{"compound": "ordered In0.4Ga0.2Al0.4As", "space_group": "#5", "system": "(100) surface plane, film thickness 13.9 Å", "method": "GGA-PBEsol", "calculated lowest direct bandgap [eV]": 0.855}
{"compound": "SrPbSe2", "space_group": "#123", "system": "(110) surface plane, film thickness 15.4 Å", "method": "HISS+SOC", "calculated lowest direct bandgap [eV]": 0.645}
{"compound": "CaCuAs", "space_group": "#189", "system": "(10-10) surface plane, film thickness 11.7 Å", "method": "HSE", "calculated lowest direct bandgap [eV]": 0.439}
{"compound": "BaAuSbTe3", "space_group": "#11", "method": "HSEsol", "calculated lowest direct bandgap [eV]": 0.790}
{"compound": "PtSnTe", "space_group": "Pca21", "system": "(100) surface, 6.5 Å film", "method": "HSEsol", "remark": "doubtful", "calculated lowest direct bandgap [eV]": 0.484}
{"compound": "K2MgGeSe4", "system": "(100) surface slab, slab thickness of about 12 Å, surface indexed in the ordered cell", "method": "HSE", "calculated lowest direct bandgap [eV]": 3.109}
{"compound": "MgZnO2", "space_group": "P4/nmm", "method": "HSE", "calculated lowest direct bandgap [eV]": 4.781, "measured": "MgZnO2 (alloy, P63mc): band gap = 4.5 eV (film)"}
{"compound": "CdHgSSe", "space_group": "Pmn21", "system": "(100) surface, 10.6 Å film", "method": "HSE", "calculated lowest direct bandgap [eV]": 1.838}
{"compound": "In4GaP4Sb", "space_group": "Imm2", "system": "(010) surface, 8.4 Å film", "method": "HISS+SOC", "calculated lowest direct bandgap [eV]": 1.390}
{"compound": "cadmium oxide", "space_group": "#194", "system": "(0001) surface plane, film thickness 9.5 Å", "method": "HSE12", "calculated lowest direct bandgap [eV]": 2.054, "measured": "bulk CdO (rock salt, Fm-3m): smallest direct gap = 2.3 eV"}
{"compound": "Fr2TlAlF6", "space_group": "Fm-3m", "system": "(110) surface, 9.6 Å film", "method": "HISS", "calculated lowest direct bandgap [eV]": 5.809}
{"compound": "RbSbTe2", "space_group": "#160", "method": "GW (G₀W₀@PBEsol)", "calculated lowest direct bandgap [eV]": 1.648}
{"compound": "K2TlBr3", "space_group": "#71", "system": "(001) surface plane, film thickness 7.0 Å", "method": "HSE", "calculated lowest direct bandgap [eV]": 4.308}
{"compound": "Rb2LiAlH6", "space_group": "#225", "system": "(110) surface plane, film thickness 5.6 Å", "method": "DFT-LDA", "calculated lowest direct bandgap [eV]": 2.293}
{"compound": "SnPo", "space_group": "#216", "system": "(110) surface plane, film thickness 7.6 Å", "method": "HSE", "calculated lowest direct bandgap [eV]": 1.097}
{"compound": "K2HgGeSe4", "space_group": "#121", "system": "(100) surface plane, film thickness 7.9 Å", "method": "vdW-DF3-opt1", "calculated lowest direct bandgap [eV]": 2.049}